Calculated properties

| compound | symmetry | case | lab value | functional | remark | result |
|---|---|---|---|---|---|---|
| SnC | Fm3̄m | (001) face, 9.5 Å slab | - | PBE+SOC | doubtful: it includes the strain energy of another functional's geometry | surface energy 0.60 J/m2 |
| B2 MnRh | - | (110) face, 8.5 Å slab | - | PW91 | - | magnetic moment 2.06 μB/atom |
| Bi₇Si | Pm3̄m | - | - | DFT (PBEsol) | doubtful: the cell and its end members may not have kept one structure | energy of mixing from Si and Bi in the Pm-3m structure 132.7 meV/atom |
| As2Sb2S3Te3 | C2/m | - | - | MACE-MPA-0 (machine-learned potential) | - | volume 29.9 Å³/atom |
| GeSi₅ | P3m1 | (112̄0) face, 3.9 Å film with H-terminated surfaces | - | HSE06@PBE | - | ionization potential 5.48 eV |
| cubic TiS₂ | - | (001) face, 9.8 Å slab | - | DFT (PBEsol) | - | ionization potential 5.96 eV |
| SrCaSn | Pnma | (010) face, 10.3 Å slab | - | DFT (PBEsol) | - | mean distance to the nearest neighbour 3.174 Å; distance between the film's outermost nuclei 8.181 Å; shortest distance between two atoms 3.049 Å |
| Al3Sb2P | Cmc21 | (100) surface, 12.5 Å film | - | MACE-MPA-0 (machine-learned potential) | - | surface energy 0.46 J/m2 |
| Sn₃PtSe₈ | R3̄m | - | - | DFT (PBEsol) | - | volume 25.7 Å³/atom |
| Na3As-type Na₃Sb | - | (0001) face, 9.5 Å slab | Na3Sb (hexagonal, P63/mmc): electron affinity = 2.5 eV (n-type photocathode) | DFT (PBE) | - | electron affinity 2.23 eV |
| Pt₂Si | I4/mmm | (100) face, 9.8 Å slab | Pt2Si (I4/mmm): work function = 5.6 eV | DFT (PBEsol) | - | work function 5.30 eV |
| TiGe₃O₈ | P3m1 | - | - | DFT (PBEsol) | - | density 2.509 g/cm³; mean distance to the nearest neighbour 1.731 Å; lattice constant a 5.678 Å; lattice constant c 9.333 Å; mean distance from Ti to its 4 nearest neighbours 1.787 Å; mean distance from Ge to its 4 nearest neighbours 1.728 Å |
| TiWO₅ | Pmn2₁ | (100) face, 3.8 Å slab | - | WC | - | ionization potential 6.86 eV |
| CsRbLiInCl6 | R3m | - | - | PBEsol+D3(BJ) | doubtful: it includes the strain energy of another functional's geometry | energy of mixing from Cs2LiInCl6 and Rb2LiInCl6 in the R-3m structure 1.277 meV/atom |
| TiSn2NbS8 | P3m1 | - | - | DFT (LDA) | - | density of states within about 0.4 eV of the Fermi level 0.236 states/eV per atom |
| face-centered cubic Al | - | (001) face, 4.0 Å slab | Al (Fm-3m): mean surface energy = 1.08 J/m² (solid at melting point) | DFT (PBE) | - | surface energy 0.99 J/m2 |
| As2Sb2SeTe2S3 | - | sheet | - | revPBE | doubtful | ionization potential 5.15 eV |
| YCl | - | S substituting for Cl in a sheet, S doping level: 5.56% | - | DFT (PBEsol) | doubtful | work function 4.55 eV |
| TiTaGe₂ | Amm2 | (010) face, 7.6 Å slab | - | DFT (PBE) | - | work function 3.74 eV |
| In | I4/mmm | - | volume = 26.02 Å³/atom (diffraction) | DFT (PBE) | - | volume 27.5 Å³/atom |
| CaMg2Bi2 | P-3m1 | (0001) surface, 22.8 Å film | - | HSE06@PBE | - | ionization potential 4.00 eV |
| L12 TaIr₃ | Pm3̄m | neutral Ta vacancy, 32-site supercell | - | DFT (PBEsol) | - | density of states within about 0.4 eV of the Fermi level 0.638 states/eV per atom |
| rocksalt HfN | Fm3̄m | neutral native N interstitial, 32-site supercell | - | DFT (PBE) | - | density of states within about 0.4 eV of the Fermi level 0.289 states/eV per atom |
| BaNiS₂ | P4/nmm | (100) face, 10.8 Å slab | - | DFT (PBEsol) | - | mean distance to the nearest neighbour 2.442 Å; distance between the film's outermost nuclei 8.874 Å; shortest distance between two atoms 2.176 Å |
| TaMoN₂ | P3̄m1 | (101̄0) face, 10.0 Å slab | - | DFT (PBE) | - | work function 4.21 eV |
| InAlPAs | P3m1 | Fe substituting for Al, site fraction 1/9 | - | DFT (PBEsol) | doubtful: the moment doesn't fit the electron count, so bands are partly filled on this k-mesh | net spin moment of the cell 4.377 μB; largest spin moment on one atom 3.149 μB |
| NaMnAs | P4/nmm | - | ordered moment = 4.01 μB (PbFCl type, for Mn, extrapolated to 0 K) | DFT (r2SCAN) | - | largest spin moment on one atom 3.828 μB |
| InTe | Fm3̄m | (001) face, 15.7 Å slab | - | DFT (PBE) | - | work function 4.51 eV |
| TaNbW₂SSe₇ | Pm | - | - | rev-vdW-DF2 | doubtful: it includes the strain energy of another functional's geometry | energy of mixing from Nb2W2SSe7 and Ta2W2SSe7 in the Pm structure -0.601 meV/atom |
| 2H-WSe₂ | - | neutral W vacancy, W-rich limit, 24-atom supercell | - | PET-OMat-S (machine-learned potential) | doubtful: it includes the strain energy of another functional's geometry | formation energy 4.18 eV |
| Ga4Al2N5P | P3m1 | O substituting for N (site 5 of 5), 20% O | - | LAK | - | density of states within about 0.4 eV of the Fermi level 0.133 states/eV per atom |
| Ti₆CN₅ | P2/m | P substituting for N (site 3 of 3), P doping level: 20% | - | BLYP | - | density of states within about 0.4 eV of the Fermi level 0.427 states/eV per atom |